Simulation summary

When vacancy-ordered double perovskite Cs2ZrBr6 (Fm-3m) is calculated with r2SCAN, the theoretical energy band gap is 3.17 eV. Experimentally, Cs2ZrBr6 (Fm-3m) has an optical gap of 3.76 eV (nanostructure, UV-visible absorption onset).
We ran mTASK on Mg2Al2S3Te2 (P-3m1) (-2.4% biaxial strain in the (0001) plane, other dimensions held) and found that its theoretical energy band gap is 3.55 eV.